Simulation summary

- AlCa2Sc2Zn7 [Pm], pair in the far arrangement: HISS (remark: doubtful: the average over energy may be far from the value at the Fermi level itself, and can even change the other way) density of states N(E) averaged over approximately EF ± 0.4 eV 0.359 states/eV per atom
- NTa [I41md]: GGA-PBEsol volume 10.6 Å³/atom [expt.: NTa (P6/mmm): volume 11.31 Å³/atom (diffraction)]
- HfTa4Nb5 [P4/mmm], (101) surface, 12.9 Å film: r²SCAN+D3(BJ)-ATM+SOC density of states N(E) averaged over approximately EF ± 0.2 eV 1.148 states/eV per atom
- Al2CuNi [Fm-3m], (110) surface, film thickness 4.1 Å: LDA density of states N(E) averaged over approximately EF ± 0.2 eV 0.336 states/eV per atom